Calculated properties

Q: What does r2SCAN+rVV10 give for Te5Ti4 (C2/m, #12)?
A: The average volume per atom is 24.6 Å^3/atom.

Task: estimate the r²SCAN result for Sr3SnOS4 (P63/mmc).
Answer: average volume per atom 24.7 Å^3/atom

Task: estimate the PBEsol result for CoGeNb (P4/nmm, #129).
Answer: average volume per atom 13.9 Å^3/atom

Task: estimate the r²SCAN result for Ga2Sn3Sr (Pmn2_1, #31).
Answer: average volume per atom 27.8 Å^3/atom

Task: estimate the r2SCANh result for Cs8In6O26Si7 (Cm, #8).
Answer: average volume per atom 17.1 Å^3/atom

Task: estimate the r²SCAN result for NSc3 (R-3, #148).
Answer: average volume per atom 18.4 Å^3/atom

Task: estimate the r²SCAN result for Mg3MnN4Sc (P2_1/c, #14).
Answer: average volume per atom 11.9 Å^3/atom

Task: estimate the r2SCAN+rVV10 result for 1T'-tantalum ditelluride (C2/m, #12).
Answer: average volume per atom 26.7 Å^3/atom
When it is measured, the volume is 26.32 Å³/atom (diffraction).

Q: What does r²SCAN give for Ge2Mg2O6 (Pmma, #51)?
A: The average volume per atom is 13.8 Å^3/atom.
Experimentally, Ge2Mg2O6 (C2/c) has a volume of 10.88 Å³/atom (293 K, diffraction).

Q: What does r²SCAN give for Mo6N3Zr2 (Pmma, #51)?
A: The average volume per atom is 13.5 Å^3/atom.

Q: What does r2SCAN+rVV10 give for AuCaSb (F-43m, #216)?
A: The average volume per atom is 25.4 Å^3/atom.
As measured, AuCaSb (P63/mmc) has a volume of 23.85 Å³/atom (diffraction).

Task: estimate the r²SCAN result for GePdSn (Cmce, #64).
Answer: average volume per atom 19.6 Å^3/atom

Task: estimate the r²SCAN result for F7Na2Os (P2_1/c, #14).
Answer: average volume per atom 12.1 Å^3/atom

Q: What does r²SCAN give for LaMo3N5 (Pma2, #28)?
A: The average volume per atom is 12.3 Å^3/atom.

Q: What does r²SCAN give for C2Nb7 (P2_1, #4)?
A: The average volume per atom is 15.4 Å^3/atom.

Q: What does HSE06+D3 give for HfSbSiSe6 (C2/m)?
A: The average volume per atom is 25.2 Å^3/atom.